Computed values

formula & space group & system & functional & remark & result & lab value \\
\hline
rhombohedral Li₄Rh₂HgSi & R3m & - & PET-OMAD-S (machine-learned potential) & - & volume per atom 13.4 Å3/atom & - \\
monoclinic Au₃Ag₃Sn₂ & Pm & - & GGA-PBEsol & - & E_f 0.05 eV per atom & - \\
cubic Laves phase CaPd₂ & - & - & vdW-DF-cx & - & near-Fermi-level density of states (DOS, window half-width ≈ 0.2 eV) 0.539 states/eV per atom & - \\
CaBAs & C2/m & -2.4% biaxial strain in the (001) plane & GGA-PBEsol & - & volume per atom 20.1 Å3/atom & - \\
trigonal vanadium disulfide & P-3m1 & - & PBE+D3(BJ) & - & a-axis lattice constant 3.138 Å; lattice constant c 5.611 Å; ρ_calc 3.992 g/cm3; average nearest-neighbour interatomic distance 2.332 Å; minimum distance from V to its nearest neighbors 2.332 Å; maximum distance from V to its first-shell neighbors 2.332 Å & a = 3.23 Å \\
gamma-Ba₄Ta₂O₉ & P6₃/m & - & GGA-PBEsol & - & calculated smallest valence-to-conduction band gap at the same k-point 4.145 eV & - \\
trigonal Mg₃CdZn₂Te₆ & P3m1 & - & GGA-PBEsol & - & calculated smallest valence-to-conduction band gap at the same k-point 1.229 eV & - \\
molybdenum disulphide & - & free-standing 2D crystal, ε_biax = -0.8% in plane & PET-OMAD-S (machine-learned potential) & without LO-TO splitting & top zone-centre optical mode 465 cm^-1 & - \\
HfWNbC3 & P3m1 & - & PET-OMat-S (machine-learned potential) & - & G_VRH 176.2 GPa; Young's modulus E in the Hill approximation 438.5 GPa; second-order elastic constant C11 499.9 GPa; second-order elastic constant C12 164.2 GPa; second-order elastic constant C13 189.8 GPa; second-order elastic constant C33 487.6 GPa & - \\
HfGeO4 & P-4m2 & - & r²SCAN & - & volume per atom 10.5 Å3/atom & HfGeO4 (I41/a): volume 10.34 Å³/atom (diffraction) \\
trigonal ordered Si₀.₅Ge₀.₂₅Sn₀.₂₅ & P3m1 & +2.4% (11-20) biaxial strain & r²SCAN & - & a-axis lattice constant 4.092 Å; lattice constant c 13.88 Å; ρ_calc 4.168 g/cm3; average nearest-neighbour interatomic distance 2.494 Å; minimum distance from Sn to its nearest neighbors 2.620 Å; maximum distance from Sn to its first-shell neighbors 2.739 Å & - \\
orthorhombic ordered GeTe₀.₅Se₀.₅ & Pmc2₁ & - & rev-vdW-DF2 & - & volume per atom 26.7 Å3/atom & - \\
orthorhombic Ga₂AlSb₃ & Imm2 & - & GGA-PBE & - & a-axis lattice constant 4.405 Å; b lattice parameter 13.20 Å; lattice constant c 6.210 Å; ρ_calc 4.892 g/cm3; average nearest-neighbour interatomic distance 2.691 Å; minimum distance from Ga to its nearest neighbors 2.689 Å & - \\
rhombohedral TaV₂MoSe₆ & R3 & +0.75% (0001) biaxial strain & GGA-PBE & doubtful & near-Fermi-level density of states (DOS, window half-width ≈ 0.2 eV) 0.474 states/eV per atom; highest spin magnetic moment among all atomic sites 1.922 μB; total energy per atom referenced to zero strain 0.444 meV/atom; mean in-plane normal stress in the tension-positive convention 0.535 GPa & - \\
tetragonal tin(IV) sulfide & I-42d & - & optB88-vdW & doubtful: it includes the strain energy of another functional's geometry & E_f -0.45 eV per atom & SnS2 (P-3m1): formation enthalpy -0.578 eV/atom (298 K) \\
rhombohedral Zr₅Al₂C₃ & R-3m & -4.5% biaxial strain parallel to (0001), zero out-of-plane strain & GGA-PBEsol & - & near-Fermi-level density of states (DOS, window half-width ≈ 0.2 eV) 0.384 states/eV per atom; total energy per atom referenced to zero strain 85.60 meV/atom; mean in-plane normal stress in the tension-positive convention -20.32 GPa & - \\